[r2SCAN] orthorhombic Al6NbTi in Cmmm: density of states within about 0.2 eV of the Fermi energy = 0.291 states/eV per atom
[PBEsol] Heusler SnCuRh2 in Fm-3m: density of states within about 0.2 eV of the Fermi energy = 0.387 states/eV per atom, mean magnitude of the group velocity on the Fermi surface = 5.199 10⁵ m/s
[SCAN] delta-tungsten mononitride in P-6m2: density of states within about 0.2 eV of the Fermi energy = 0.479 states/eV per atom, mean magnitude of the group velocity on the Fermi surface = 7.486 10⁵ m/s
[optB86b-vdW] NbTaPdS6, two-dimensional structure, both in-plane lattice constants changed by +1%: density of states within about 0.2 eV of the Fermi energy = 0.167 states/eV per atom
[LDA] tetragonal IrLaSi3 in I4mm: density of states within about 0.2 eV of the Fermi energy = 0.325 states/eV per atom
[LDA] orthorhombic ordered Ge0.25Si0.75C in Pmm2: density of states within about 0.2 eV of the Fermi energy = 0.182 states/eV per atom
[RPBE+SOC] NaMoS3 in Pm-3m, at 6 GPa: density of states within about 0.2 eV of the Fermi energy = 0.502 states/eV per atom
[PBE] face-centered cubic thallium: density of states within about 0.2 eV of the Fermi energy = 0.532 states/eV per atom, mean magnitude of the group velocity on the Fermi surface = 11.75 10⁵ m/s
[PBEsol] Pd in Fm-3m: density of states within about 0.2 eV of the Fermi energy = 2.249 states/eV per atom, mean magnitude of the group velocity on the Fermi surface = 2.774 10⁵ m/s, Hill shear modulus = 54.57 GPa, VRH-averaged elastic modulus E = 151.2 GPa, elastic tensor component C11 = 257.2 GPa, elastic tensor component C12 = 200.1 GPa [measured: shear modulus 46 GPa, Young's modulus 121 GPa, C11 227.1 GPa (single crystal, 300 K), C12 177.1 GPa (single crystal, 293 K, ultrasonic)]
[r2SCAN] Co2Cu2AlGaAs2 in Pm, -1.2% biaxial strain in the (100) plane: density of states within about 0.2 eV of the Fermi energy = 0.386 states/eV per atom
[revTPSS] NbNi3 in Pmmn, -1.2% biaxial strain in the (010) plane: density of states within about 0.2 eV of the Fermi energy = 0.659 states/eV per atom
[MS2] tetragonal ditantalum silicide (Ta2Si) in I4/mcm: density of states within about 0.2 eV of the Fermi energy = 0.549 states/eV per atom
[LDA] tetragonal Al2CoIr in P4/mmm: density of states within about 0.2 eV of the Fermi energy = 0.353 states/eV per atom, mean magnitude of the group velocity on the Fermi surface = 3.553 10⁵ m/s, Hill shear modulus = 128.0 GPa, VRH-averaged elastic modulus E = 324.3 GPa, elastic tensor component C11 = 374.9 GPa, elastic tensor component C12 = 160.5 GPa
[PW91] Zr3CN in R-3, -3% biaxial strain in the (0001) plane, other dimensions held: density of states within about 0.2 eV of the Fermi energy = 0.688 states/eV per atom
[rVV10] orthorhombic ordered PdSn0.5Ge0.5 in Pmn2_1, [100] axis strained uniaxially by -2%: density of states within about 0.2 eV of the Fermi energy = 0.283 states/eV per atom, elastic strain energy = 0.941 meV per atom, stress along the uniaxial loading direction (positive for tension) = -0.714 GPa
[rSCAN] NiAs-type chromium arsenide: density of states within about 0.2 eV of the Fermi energy = 0.493 states/eV per atom, mean magnitude of the group velocity on the Fermi surface = 4.912 10⁵ m/s, spin polarization around the Fermi energy = 41.60 %, maximum atom-resolved spin moment = 2.862 μ_B [measured: CrAs (MnP type): ordered moment 1.7 μB (for Cr, double-helix order)]